Calculated properties

Calculations on VZrCN (R3m) (-0.5% uniaxial strain along [0001]) with r2SCAN yield a volume of 10.6 A^3/atom. Calculations on silicon ditelluride (No. 205) (+0.8% uniaxial strain along [111]) with HISS yield a volume of 25.2 A^3/atom. Calculations on BaNbP2 (No. 166) with SCAN+rVV10 yield a volume of 22.3 A^3/atom. Calculations on C18H10Cl2N2O4 (P21/c) (at 1.5 GPa) with r2SCAN+rVV10 yield a volume of 9.2 A^3/atom. Measurements on C18H10Cl2N2O4 (P21/c) at ambient pressure find a volume of 10.73 Å³/atom (305 K, diffraction). With r2SCAN, we obtain for Hf5RhRu4 (No. 123) (+1% biaxial strain in the (001) plane) a volume of 17.1 A^3/atom. With vdW-DF-cx, we obtain for B2 cadmium(II) oxide (at 3 GPa) a volume of 11.8 A^3/atom. When CdO (Fm-3m) at ambient pressure is measured, the volume is 12.94 Å³/atom (diffraction). Calculations on NaAlSe2 (No. 122) (+0.8% uniaxial strain along [110]) with PBEsol yield a volume of 25.8 A^3/atom. Experiment gives unstrained NaAlSe2 (C2/c) a volume of 24.88 Å³/atom (diffraction). With PET-OMAD-S (machine-learned potential), we obtain for MgIn7La4Pt2Li2 (P1) (-1% biaxial strain in the (001) plane) a volume of 23.0 A^3/atom.